{"compound": "cesium strontium chloride (CsSrCl3)", "space_group": "Cmcm", "system": "(110) surface, 4.1 Å thick layer", "method": "PBE+D3", "electron affinity χ [eV]": 1.6}
{"compound": "CuGaSeTe", "space_group": "Cc", "system": "(010) surface, 4.1 Å film", "method": "DFT-PBEsol", "electron affinity χ [eV]": 3.8}
{"compound": "(11-20) InGaNAs surface", "space_group": "R3m", "system": "5.6 Å thick layer", "method": "DFT-PBE", "electron affinity χ [eV]": 4.5}
{"compound": "SnGeSeTe", "space_group": "Pmc2_1", "system": "sheet, 1 ML", "method": "rev-vdW-DF2", "remark": "doubtful", "electron affinity χ [eV]": 3.5}
{"compound": "beta-Si3N4", "space_group": "P63/m", "system": "(0001) surface, 5.9 Å film", "method": "HSE06@PBE", "electron affinity χ [eV]": 3.4, "experimental value": "Si3N4 (amorphous): electron affinity 2 eV"}
{"compound": "(110) Pb2TeS surface", "space_group": "P4/mmm", "system": "6.3 Å thick layer", "method": "DFT (LDA)", "electron affinity χ [eV]": 3.8}
{"compound": "cuprous oxide (Cu2O)", "space_group": "Pn-3m", "system": "(111) surface, 4.9 Å thick layer", "method": "PBE+D3", "electron affinity χ [eV]": 4.5, "experimental value": "Cu2O (cuprite, Pn-3m): electron affinity 3.2 eV"}
{"compound": "ZrO2", "space_group": "P42/nmc", "system": "(100) surface, 3.6 Å film", "method": "HSE06@PBE", "electron affinity χ [eV]": 1.9, "experimental value": "ZrO2 (phase not stated): electron affinity 2.5 eV"}